Simulation summary

Formula	Symmetry	Case	Method	Remark	Result	lab value
tellurium dioxide	Fdd2	+2% uniaxial deformation along [010], cell otherwise fixed	HSEsol	-	calculated smallest direct gap 5.050 eV	unstrained TeO2 (alpha-TeO2 (paratellurite), P41212): smallest direct gap 3.79 eV (powder, diffuse reflectance spectroscopy)
silicon diselenide	P-3m1	at the lattice parameters of SiS<sub>2</sub>	HSE06+D3(BJ)	-	calculated smallest direct gap 2.065 eV	-
BaSr<sub>2</sub>Tl<sub>3</sub>S<sub>3</sub>Cl<sub>3</sub>	Cm	-	HSE06	-	calculated smallest direct gap 3.448 eV	-
SrCaHf<sub>2</sub>N<sub>4</sub>	P4mm	-	PBEsol	-	calculated smallest direct gap 1.514 eV	-
RhScBr6	C2	-	r2SCAN+D3(BJ)	-	calculated smallest direct gap 1.869 eV	-
InAl2NP2	I-4m2	-	B3LYP	-	calculated smallest direct gap 1.549 eV	-
Be<sub>4</sub>CdTe<sub>5</sub>	I-4m2	+1.6% uniaxial deformation along [001], cell otherwise fixed	PBEsol	-	calculated smallest direct gap 1.720 eV	-
PbGeSTe	Cm	-	HSE06	-	calculated smallest direct gap 0.818 eV	-
Ba2ZnO2ClBr	I4mm	-	HISS	-	calculated smallest direct gap 5.225 eV	-
BeGeSb<sub>2</sub>	I-42d	-	HSE06	-	calculated smallest direct gap 0.934 eV; hole mass (harmonic mean over directions) 0.154 m_e	-
delafossite AgAlO2	R-3m	+0.75% biaxial strain in the (10-10) plane	r2SCAN	-	calculated smallest direct gap 3.332 eV	-
In<sub>2</sub>Ga<sub>3</sub>Al<sub>2</sub>As<sub>7</sub>	R3m	-	vdW-DF-C09	doubtful: the gap is so narrow that the bands may be crossed or inverted	calculated smallest direct gap 0.046 eV	-